{"formula": "CoZn3", "sg": "I4/mmm", "xc": "r²SCAN", "maximum spin moment within an atomic sphere [μB]": 1.36}
{"formula": "BaNbF6", "sg": "P-1", "xc": "r²SCAN", "maximum spin moment within an atomic sphere [μB]": 0.46}
{"formula": "neptunium(III) iodide", "sg": "Cmcm", "xc": "r2SCAN+rVV10", "maximum spin moment within an atomic sphere [μB]": 3.86}
{"formula": "Ca3Co2Ga3", "sg": "C2/m", "xc": "r²SCAN", "maximum spin moment within an atomic sphere [μB]": 1.37}
{"formula": "MnFe2I8", "sg": "C2/m", "xc": "r2SCAN+U+rVV10", "maximum spin moment within an atomic sphere [μB]": 4.58}
{"formula": "FeNiAs", "sg": "Pm", "xc": "r²SCAN", "maximum spin moment within an atomic sphere [μB]": 2.89}
{"formula": "FeRu4ZnGa2", "sg": "P4/mmm", "xc": "r²SCAN", "maximum spin moment within an atomic sphere [μB]": 2.96}
{"formula": "Tl2LaPuS4", "sg": "P2/m", "xc": "r2SCAN+rVV10", "maximum spin moment within an atomic sphere [μB]": 4.72}
{"formula": "Rb2CaEuSb2", "sg": "P-4m2", "xc": "r2SCAN+rVV10", "maximum spin moment within an atomic sphere [μB]": 6.92}
{"formula": "CeAm2TaO6", "sg": "P21/c", "xc": "r2SCAN+U", "maximum spin moment within an atomic sphere [μB]": 6.06, "average spin splitting within 1 eV below the valence band maximum [eV]": 0.003, "average spin splitting within 1 eV above the conduction band minimum [eV]": 0.017, "E(best non-AM order) − E(best AM order) [meV per magnetic atom]": 0.1}
{"formula": "Zr2Cr4Zn3C3", "sg": "C2/c", "xc": "r²SCAN", "maximum spin moment within an atomic sphere [μB]": 1.50, "E(best non-AM order) − E(best AM order) [meV per magnetic atom]": -46}
{"formula": "LaYIrO6", "sg": "P-31c", "xc": "r²SCAN", "maximum spin moment within an atomic sphere [μB]": 1.16}
{"formula": "Mn2TeS6", "sg": "C2/m", "xc": "r2SCAN+rVV10", "maximum spin moment within an atomic sphere [μB]": 2.94}
{"formula": "InCr3Se3", "sg": "P63/m", "xc": "r²SCAN", "maximum spin moment within an atomic sphere [μB]": 3.26}
{"formula": "Rb2CrMoN4", "sg": "R3", "xc": "r²SCAN", "maximum spin moment within an atomic sphere [μB]": 1.20}
{"formula": "Na3Tl3MnBr8", "sg": "R-3m", "xc": "r2SCAN+U+rVV10", "maximum spin moment within an atomic sphere [μB]": 4.59}
{"formula": "Ti3Co2Ga4", "sg": "C2/m", "xc": "r²SCAN", "maximum spin moment within an atomic sphere [μB]": 1.05}
{"formula": "MnFe2InC", "sg": "C2/m", "xc": "r²SCAN", "maximum spin moment within an atomic sphere [μB]": 2.90}
{"formula": "Cr4P3", "sg": "C2/m", "xc": "r²SCAN", "maximum spin moment within an atomic sphere [μB]": 2.65}
{"formula": "CsKFe2Br8", "sg": "P-1", "xc": "r2SCAN+U+rVV10", "maximum spin moment within an atomic sphere [μB]": 3.89}
{"formula": "orthorhombic perovskite NaOsO3", "xc": "r²SCAN", "maximum spin moment within an atomic sphere [μB]": 1.04, "average spin splitting within 1 eV below the valence band maximum [eV]": 0.030, "average spin splitting within 1 eV above the conduction band minimum [eV]": 0.016, "E(best non-AM order) − E(best AM order) [meV per magnetic atom]": 52, "lab value": "ordered moment = 1 μB (perovskite, for Os)"}
{"formula": "Y2TiVO6", "sg": "P21/c", "xc": "r2SCAN+U", "maximum spin moment within an atomic sphere [μB]": 2.09, "average spin splitting within 1 eV below the valence band maximum [eV]": 0.021, "average spin splitting within 1 eV above the conduction band minimum [eV]": 0.023, "E(best non-AM order) − E(best AM order) [meV per magnetic atom]": 0.0}
{"formula": "TlAuPuTe3", "sg": "Cmcm", "xc": "r2SCAN+rVV10", "maximum spin moment within an atomic sphere [μB]": 4.69, "E(best non-AM order) − E(best AM order) [meV per magnetic atom]": -14}
{"formula": "Zn2InRuO6", "sg": "C2/c", "xc": "r²SCAN", "maximum spin moment within an atomic sphere [μB]": 1.46}
{"formula": "Cu2CoGeS4", "sg": "I-42m", "xc": "r²SCAN", "maximum spin moment within an atomic sphere [μB]": 2.25}
{"formula": "La3Ti2O7", "sg": "Fmmm", "xc": "r2SCAN+U", "maximum spin moment within an atomic sphere [μB]": 0.58}
{"formula": "Zr3Fe2Ga4", "sg": "C2/m", "xc": "r²SCAN", "maximum spin moment within an atomic sphere [μB]": 2.59}
{"formula": "CePd2Si2", "sg": "I4/mmm", "xc": "r²SCAN", "maximum spin moment within an atomic sphere [μB]": 0.85, "lab value": "ordered moment = 0.7 μB (tetragonal ThCr2Si2 type, for Ce, neutron scattering)"}
{"formula": "RbGdSe2", "sg": "R-3m", "xc": "r2SCAN+rVV10", "maximum spin moment within an atomic sphere [μB]": 6.99}
{"formula": "Hf2WFe5B2", "sg": "P4/mbm", "xc": "r²SCAN", "maximum spin moment within an atomic sphere [μB]": 0.43, "average spin splitting within 1 eV below the valence band maximum [eV]": 0.012, "average spin splitting within 1 eV above the conduction band minimum [eV]": 0.016, "maximum current spin polarization [%]": 7}
{"formula": "cobalt sulphate", "sg": "Pmn21", "xc": "r2SCAN+U", "maximum spin moment within an atomic sphere [μB]": 2.63, "E(best non-AM order) − E(best AM order) [meV per magnetic atom]": -3.2, "lab value": "CoSO4 (β, Pnma): ordered moment = 3.8 μB (for Co, 4.2 K)"}
{"formula": "La2CoNi2", "sg": "Immm", "xc": "r²SCAN", "maximum spin moment within an atomic sphere [μB]": 1.82}